Simulation summary

MACE-MPA-0 (machine-learned potential) gives Ba2AcLaO4I2 [#8] a bulk modulus B of 31 GPa. r2SCAN gives La4NiPdN4 [#65] ((001) in-plane biaxial strain of +3.6%) a volume per atom of 18.3 A^3/atom. r2SCAN gives ordered Hf0.5Ti0.5O2 [#113] ((001) in-plane biaxial strain of -0.5%) a directionally averaged hole effective mass (harmonic mean) of 2.107 m0. HSE06@PBE gives lithium nitrate [#167] (uniaxially strained by +0.5% along [1-100]) a calculated band gap of 5.23 eV. GLLB-SC predicts that spinel zinc gallium oxide (ε = +1.6% along [001], all other strain components zero) (remark: doubtful) has a directionally averaged hole effective mass (harmonic mean) of 1.626 m0. SCAN predicts that ordered Sn0.5Ge0.25Si0.25N [#121] has a volume per atom of 13.4 A^3/atom. DD-RSH-CAM predicts that Y3GaO6 [#36] has a calculated direct band gap of 6.833 eV and a median energy of optical excitations of 12.29 eV. In the lab, Y3GaO6 (Cmc21) shows a band gap of 5.49 eV (powder, UV-visible absorption). PBEsol predicts that AgLi2IrH6 [#164] ((0001) in-plane biaxial strain of -1%) has an energy relative to the unstrained structure of 0.620 meV atom⁻¹ and a ⟨σ∥⟩ (tension positive) of -0.823 GPa. PBEsol gives ordered Hf0.5Zr0.5WSi2 [#47] a formation enthalpy of -0.21 eV atom⁻¹. HSE06 predicts that CuAl2PSe2 [#119] has a calculated band gap of 2.06 eV. PBEsol predicts that Y3FeIn5 [#189] (remark: not the ground state) has a formation enthalpy of -0.41 eV atom⁻¹. HSE06 gives ordered PbCd0.5Zn0.5Se2 [#6] (at p = 2 GPa) a calculated band gap of 1.57 eV. HSE06+D3 gives BI3 [P63/m] (at 4 GPa) an average electron effective mass of 0.84 m0. r2SCAN+D3(BJ) gives Mo3S2Te4 [#156] (at p = 3 GPa) a calculated band gap of 0.00 eV. r2SCAN predicts that Sr2Ca3Ir2 [#12] has an average of the 7 shortest interatomic distances from the Ir site of 3.017 Å. rev-vdW-DF2 predicts that RuIr [#164] ((0001) in-plane biaxial strain of -2%) (remark: doubtful: the average over energy may be far from the value at the Fermi level itself, and can even change the other way) has an average DOS within approximately ±0.2 eV of the Fermi level of 0.896 states/eV per atom. PBEsol predicts that Rh3MnAs4 [#6] has a magnetic moment per atom of 0.09 Bohr magnetons per atom. PBEsol predicts that BaCuPS4 [#82] (remark: doubtful) has a directionally averaged hole effective mass (harmonic mean) of 3.316 m0. HSEsol predicts that BeHgZn2Se4 [#160] (uniaxially strained by +3% along [0001]) has a calculated band gap of 0.97 eV. HSE06 predicts that CrS2 [P-3m1] has a highest spin moment of any atom of 2.890 μB. PBEsol gives ordered Zr0.5Ti0.5NH [#99] a lowest optical phonon frequency at Γ (imaginary shown as negative) of -319.5 1/cm. PET-MAD-S 1.6 (machine-learned potential) gives SrPtCuGa2 [#129] an elastic tensor component C44 of 18.82 GPa, a Poisson's ratio (Voigt–Reuss–Hill average) of 0.379, an isotropic aggregate VP of 3.683 km s⁻¹, a transverse acoustic velocity vT in polycrystalline form of 1.625 km s⁻¹ and a Debye temperature from elastic wave velocities of 203.4 K. r2SCAN predicts that MnFe3Pd3Ni [#25] ((001) in-plane biaxial strain of +1.6%) (remark: doubtful: the average over energy may be far from the value at the Fermi level itself, and can even change the other way) has an average DOS within approximately ±0.2 eV of the Fermi level of 0.599 states/eV per atom. PBEsol gives Co3CuNi4 [Cm] a calculated band gap of 0.00 eV. SevenNet-l3i5 (machine-learned potential) predicts that MoAu5 [#10] ((001) in-plane biaxial strain of -0.8%) has an energy relative to the unstrained structure of 0.307 meV atom⁻¹ and a ⟨σ∥⟩ (tension positive) of -0.356 GPa. PBEsol predicts that 2H-copper(I) gallium oxide (uniaxially strained by +2% along [0001]) has a lowest optical phonon frequency at Γ (imaginary shown as negative) of 54.05 1/cm, an ε∞ (isotropic average) of 6.019 and a static refractive index n(0) averaged over directions of 2.453. HSE06 gives MoPt2Cd [#123] a formation enthalpy of -0.39 eV atom⁻¹. MACE-MPA-0 (machine-learned potential) gives Pd2Au3In2 [#12] a bulk modulus B of 105 GPa. rVV10 predicts that C4H9N7 [#11] (at p = 8 GPa) has a calculated band gap of 4.01 eV. MACE-MPA-0 (machine-learned potential) predicts that Pt3PdNi4 [#25] has a bulk modulus B of 211 GPa. MACE-MPA-0+D3(BJ) (machine-learned potential) gives B1 yttrium(III) nitride ((110) in-plane biaxial strain of +1.6%) (remark: without LO-TO splitting) a highest phonon wavenumber at q = 0 (without LO–TO splitting) of 210 1/cm. SevenNet-l3i5 (machine-learned potential) predicts that AlHf2NbO8 [#119] ((001) in-plane biaxial strain of -2.4%, no out-of-plane cell relaxation) has an energy relative to the unstrained structure of 20.13 meV atom⁻¹ and a ⟨σ∥⟩ (tension positive) of -11.51 GPa.